First-principles data

Q: What does HSE06 give for Mo4As5P in Cm?
A: The theoretical electronic band gap is 0.0 eV.

Task: estimate the PBEsol result for an aluminum atom occupying a nickel lattice site (AlNi) (next to 4 Co, 4 Ir and 4 Ni) in MoIrCo3Ni3 in P-4m2 (1 in every 12 substituted) (remark: doubtful).
Answer: total spin moment per cell 13.52 μB

Q: What does HSE06 give for N substituting for C (next to 6 Hf) in Hf2Ta4C5 in C2/m (1 in 15)?
A: The D(E) averaged from about 0.4 eV below to about 0.4 eV above EF is 0.217 states/eV per atom.

Q: What does PET-MAD-S 1.6 (machine-learned potential) give for the (001) surface of Pt5Pd4 in Immm (d_slab = 5.8 Å)?
A: The surface formation energy is 2.0 J m⁻².

Q: What does rev-vdW-DF2 give for the (110) surface of PdZn5 in Amm2 (d_slab = 3.5 Å)?
A: The theoretical electronic band gap is 0.0 eV.

Task: estimate the HSE06 result for SnGe2Si7 in Imm2.
Answer: theoretical widest DOS gap near the Fermi level EF 0.666 eV and theoretical electronic gap between occupied and empty levels 0.666 eV

Task: estimate the r2SCAN result for a (110) film of Fe4CoAl (about 8 Å thick, with Ga for the outermost Al).
Answer: E_vac − EF 4.8 eV

Task: estimate the HSE06 result for a lithium atom occupying a gallium lattice site (LiGa) in wolframite-type GaTaO4 (1 in every 4 substituted).
Answer: theoretical widest DOS gap near the Fermi level EF 3.967 eV, theoretical electronic gap between occupied and empty levels 0.245 eV, total spin moment per cell 2 μB and highest spin magnetic moment among all atomic sites 0.516 μB
In experiments on undoped GaTaO4 (P2/c), the band gap is 4.61 eV (powder, diffuse reflectance).